PbCd3SeS3 (Cm, no. 8) by HSE06 → calculated E_g 1.99 eV
GeTe2 (C2/c, no. 15) by GGA-PBEsol → calculated E_g 0.00 eV [measured: GeTe2 (phase not stated): optical gap 0.84 eV (film, annealed at 80 °C, partly crystallised, Tauc plot)]
CrPO5 (Cc), neutral P vacancy, 28-atom cell, from the pure elements by mBEEF (remark: doubtful: it includes the strain energy of another functional's geometry) → defect formation energy 11.79 eV
CuTa2O6 (Imm2, no. 44), (100) surface, 5.7 Å film by HSE06 → calculated E_g 2.84 eV [measured: bulk CuTa2O6 (phase not stated): band gap 2.4 eV (approximate)]
La6ZnGa5 (Immm, no. 71), (001) surface, 7.9 Å film by HSEsol → mean density of states in a window of roughly ±0.2 eV centred on E_F 0.866 states/eV per atom
BaPdCuGa (R3m, no. 160) by HSE06 (remark: doubtful: it includes the strain energy of another functional's geometry) → ΔE_f -0.54 eV per atom
Rb2TiCl4Br2 (I4/mmm, no. 139), (101) surface, 11.7 Å film by HSE06 → specific surface energy 0.05 J m-2
Mg2PtSn (P4/mmm, no. 123), (110) surface, 8.9 Å film by r²SCAN → specific surface energy 0.86 J m-2
MnSbTe (P3m1, no. 156), sheet, 2 layers by rev-vdW-DF2+SOC → magnetization M 0.93 μB per atom
HfTa4Nb5 (P4/mmm), (101) surface, 9.7 Å film by r²SCAN → mean density of states in a window of roughly ±0.2 eV centred on E_F 1.105 states/eV per atom
FeTi2O5 (Cmcm, no. 63), P-on-O substitution (next to 1 Fe and 3 Ti), 1 in 30 by r2SCAN+rVV10 → total magnetization of the cell 25 μB, maximum site-projected spin moment 3.710 μB
ZrZnInAl (Pmmm, no. 47), neutral In vacancy, 32-atom cell, from the pure elements by GGA-PBEsol → defect formation energy 1.51 eV
Mg4Pd6SnPb (C2/m) by GGA-PBEsol → V/N 16.5 Å³/atom
MnFe2Pt2Ni (P2/m, no. 10) by GGA-PBEsol → mean density of states in a window of roughly ±0.4 eV centred on E_F 0.971 states/eV per atom, maximum site-projected spin moment 3.389 μB
Ga2AlBP4 (P3m1, no. 156), neutral P-on-Al antisite, 32-atom cell, from the pure elements by GGA-PBEsol (remark: doubtful) → defect formation energy 2.22 eV
MgCd4S5 (I-4m2), neutral Cd interstitial, 30-atom cell, from the pure elements by optB88-vdW (remark: doubtful: it includes the strain energy of another functional's geometry) → defect formation energy 3.10 eV
RhNi3 (P63/mmc), (0001) surface, 4.1 Å film by r²SCAN → specific surface energy 1.98 J m-2
Ni2Se3 (R-3c, no. 167), neutral Se vacancy, 30-atom cell by HSE12 → mean density of states in a window of roughly ±0.4 eV centred on E_F 0.353 states/eV per atom
FeSi-type RuSi, Co-on-Si substitution, 1 in 16 by HSE06 → calculated widest gap in the density of states around E_F 0.263 eV, calculated E_LUMO − E_HOMO 0.263 eV, total magnetization of the cell 5 μB, maximum site-projected spin moment 2.587 μB [measured: undoped RuSi (P213): band gap 0.31 eV (activated resistivity)]
HfTi3Mn3Ir (Pmmm, no. 47) by r²SCAN (remark: doubtful) → ΔE_f -0.36 eV per atom
ordered Zn0.75Cd0.25Se0.125Te0.875 (Pmm2, no. 25) by GGA-PBEsol (remark: doubtful) → k (589 nm) 0.356, k (193 nm) 2.420
ordered BeS0.5Se0.5 (P-4m2, no. 115), As-on-S substitution, 25% As by HSE06 (remark: doubtful: the moment doesn't fit the electron count, so bands are partly filled on this k-mesh) → calculated widest gap in the density of states around E_F 1.677 eV, calculated E_LUMO − E_HOMO 0.000 eV, total magnetization of the cell 0.750 μB, maximum site-projected spin moment 0.210 μB
VCu2 (P6/mmm, no. 191), (10-10) surface, 10.7 Å film by r²SCAN → WF 5.15 eV
ordered Mg0.4Zn0.6S0.2Se0.8 (Imm2, no. 44), Cu-on-Mg substitution (next to 4 Se), 1 in 10 by HSE06 → cell parameter a 4.018 Å, length of lattice vector b 4.055 Å, c 28.85 Å, average distance from the dopant site to its 4 nearest neighbors 2.436 Å, per-atom volume change ΔV/V_0 -0.786 %
Mo4RuRh7Co4 (Fmm2, no. 42) by PET-OMat-S (machine-learned potential) → isotropic aggregate V_S 3.438 km/s, Debye characteristic temperature from elastic data 478.6 K
LaNiO6I (P312, no. 149) by r²SCAN → calculated E_g 2.33 eV
KNa2Au3AsP (R3m, no. 160) by SG4 (remark: doubtful: the gap is so narrow that the bands may be crossed or inverted) → calculated E_g 0.08 eV
Ba2V2O7 (C2/m, no. 12) by HSE12s → calculated E_g 5.28 eV [measured: Ba2V2O7 (P-1): band gap 3.09 eV (powder, UV-visible absorption edge)]
ScNi, (110) film, about 9 Å thick by vdW-DF-C09 → WF 3.12 eV
PbSbO2I (Cmcm, no. 63), (100) surface, 5.7 Å film by HISS → E_vac − E_VBM 7.18 eV
Ti2MnFe (Fm-3m), (110) surface, 6.2 Å film by PET-OMat-S (machine-learned potential) → specific surface energy 2.42 J m-2
Sr2SnS3Se (Ama2, no. 40), neutral Se vacancy, 28-atom cell by optB88-vdW → calculated widest gap in the density of states around E_F 1.491 eV, calculated E_LUMO − E_HOMO 1.491 eV